DFT results

SevenNet-0 (machine-learned potential) run on ordered PbZr0.5Ti0.5O3 (space group Pmm2, no. 25) (remark: without LO-TO splitting) finished: top optical phonon = 714 cm⁻¹
PET-OMat-S (machine-learned potential) run on LaIrSi3 (lanthanum iridium silicide) (space group I4mm, no. 107), (001) in-plane biaxial strain of -3%, no out-of-plane cell relaxation (remark: without LO-TO splitting) finished: top optical phonon = 408 cm⁻¹
rev-vdW-DF2 run on 1T-TaSe2 (space group P-3m1), -2.25% biaxial strain in the (0001) plane, other dimensions held (remark: without LO-TO splitting) finished: top optical phonon = 269 cm⁻¹
PET-OMat-S (machine-learned potential) run on Ag12Sn3Sb (space group Pmm2) (remark: without LO-TO splitting) finished: top optical phonon = 137 cm⁻¹
PET-OMat-S (machine-learned potential) run on t-O2Zr, [001]–[100] shear strain: +1.5% (remark: without LO-TO splitting) finished: top optical phonon = 622 cm⁻¹ [experimental value: unstrained O2Zr (tetragonal, P42/nmc): highest zone-centre phonon 648 cm⁻¹ (powder, Raman spectroscopy)]
PET-OMat-S (machine-learned potential) run on MnWSi2 (manganese tungsten silicide) (space group Amm2, no. 38) (remark: without LO-TO splitting) finished: top optical phonon = 513 cm⁻¹
PET-OMat-S (machine-learned potential) run on Al2AsGaSb2 (space group P3m1, no. 156) (remark: without LO-TO splitting) finished: top optical phonon = 344 cm⁻¹
CHGNet 0.3.0 (machine-learned potential) run on KCdI3 (potassium cadmium iodide) (space group Pm-3m, no. 221), at 4 GPa (remark: without LO-TO splitting) finished: top optical phonon = 119 cm⁻¹
r2SCAN meta-GGA run on intermetallic Ag3In (space group P-3m1, no. 164), +1.2% isotropic strain within the (0001) plane (remark: without LO-TO splitting) finished: top optical phonon = 159 cm⁻¹
MACE-MPA-0 (machine-learned potential) run on C5GeSi5Sn (space group Cm, no. 8) (remark: without LO-TO splitting) finished: top optical phonon = 703 cm⁻¹
GGA-PBE run on ordered Cd0.5Zn0.5O (space group R3m, no. 160), -0.5% isotropic strain within the (11-20) plane (remark: without LO-TO splitting) finished: top optical phonon = 517 cm⁻¹
r2SCAN meta-GGA run on GaAl3Sb2As2 (space group Pm) (remark: without LO-TO splitting) finished: top optical phonon = 353 cm⁻¹
PET-OMat-S (machine-learned potential) run on wurtzite CuCl (space group P63mc), +3% biaxial strain in the (0001) plane (remark: without LO-TO splitting) finished: top optical phonon = 242 cm⁻¹ [experimental value: unstrained CuCl (F-43m): highest zone-centre phonon 166 cm⁻¹ (4.2 K, inelastic neutron scattering)]
MACE-MPA-0 (machine-learned potential) run on BiPbO2 (bismuth lead oxide) (space group P6_3/mmc, no. 194) (remark: without LO-TO splitting) finished: top optical phonon = 431 cm⁻¹
optB88-vdW run on graphite (C) (space group P6_3/mmc, no. 194), -2.4% isotropic strain within the (0001) plane (remark: without LO-TO splitting) finished: top optical phonon = 1737 cm⁻¹ [experimental value: unstrained C (graphite, P63/mmc): highest zone-centre phonon 1588 cm⁻¹ (E2u intralayer mode, IR active, infrared reflectance)]
CHGNet 0.3.0 (machine-learned potential) run on cubic perovskite O3SnSr (remark: without LO-TO splitting) finished: top optical phonon = 595 cm⁻¹
GGA-PBEsol run on C2SiTi (space group P3m1, no. 156), (0001) in-plane biaxial strain of +1.5%, no out-of-plane cell relaxation (remark: without LO-TO splitting) finished: top optical phonon = 698 cm⁻¹
GGA-PBEsol run on cubic F6K2Si (space group Fm-3m, no. 225), -1.5% uniaxial strain parallel to [111] (remark: without LO-TO splitting) finished: top optical phonon = 718 cm⁻¹ [experimental value: unstrained F6K2Si (cubic, Fm-3m): highest zone-centre phonon 722 cm⁻¹ (powder, infrared and INS)]
rev-vdW-DF2 run on Hf3S4Se2 (space group P-3m1, no. 164), +1% isotropic strain within the (0001) plane (remark: without LO-TO splitting) finished: top optical phonon = 318 cm⁻¹
GGA-PBEsol run on ordered AlP0.25As0.75 (space group Cm, no. 8), (001) in-plane biaxial strain of -2.25%, no out-of-plane cell relaxation (remark: without LO-TO splitting) finished: top optical phonon = 430 cm⁻¹
PET-MAD-S 1.6 (machine-learned potential) run on Ru3Rh (space group Pm-3m), +1% biaxial strain in the (110) plane (remark: without LO-TO splitting) finished: top optical phonon = 180 cm⁻¹
bond-order (force field) run on ordered Zn0.25Cd0.75Te (space group P-43m, no. 215), -3.6% uniaxial strain parallel to [110] (remark: without LO-TO splitting) finished: top optical phonon = 226 cm⁻¹
PBE+D3 run on zinc-blende InP (space group F-43m, no. 216) (remark: without LO-TO splitting) finished: top optical phonon = 290 cm⁻¹ [experimental value: highest zone-centre phonon 306.9 cm⁻¹ (zinc blende (B3), confocal micro-Raman)]
SevenNet-0 (machine-learned potential) run on LuTaSe4 (lutetium tantalum selenide) (space group P-4m2, no. 115) (remark: without LO-TO splitting) finished: top optical phonon = 225 cm⁻¹
DFT-LDA run on GeSb2Se4 (space group R3m, no. 160) (remark: without LO-TO splitting) finished: top optical phonon = 214 cm⁻¹
MACE-MPA-0+D3(BJ) (machine-learned potential) run on ZrPtS4 (zirconium platinum sulfide) (space group P2/m, no. 10) (remark: without LO-TO splitting) finished: top optical phonon = 328 cm⁻¹
GGA-PBEsol run on low quartz (O2Si) (remark: without LO-TO splitting) finished: top optical phonon = 1140 cm⁻¹ [experimental value: highest zone-centre phonon 1157 cm⁻¹ (1.5 K, infrared reflectivity fit)]
PET-OMAD-S (machine-learned potential) run on SnWO5 (tin tungsten oxide) (space group Pm, no. 6) (remark: without LO-TO splitting) finished: top optical phonon = 873 cm⁻¹
DFT-LDA run on Cs2RbTaSe8 (cesium rubidium tantalum selenide) (space group I-42m, no. 121) (remark: without LO-TO splitting) finished: top optical phonon = 292 cm⁻¹
GGA-PBE run on In2NP (space group R3m, no. 160) (remark: without LO-TO splitting) finished: top optical phonon = 467 cm⁻¹
PET-OMat-S (machine-learned potential) run on ordered Au3CrO4Br0.5Cl0.5 (space group P4mm, no. 99) (remark: doubtful: it relaxed to a cell whose proportions differ from the given one's by over 8%; without LO-TO splitting) finished: top optical phonon = 848 cm⁻¹
PET-OMAD-S (machine-learned potential) run on sinoite (N2OSi2) (remark: without LO-TO splitting) finished: top optical phonon = 1055 cm⁻¹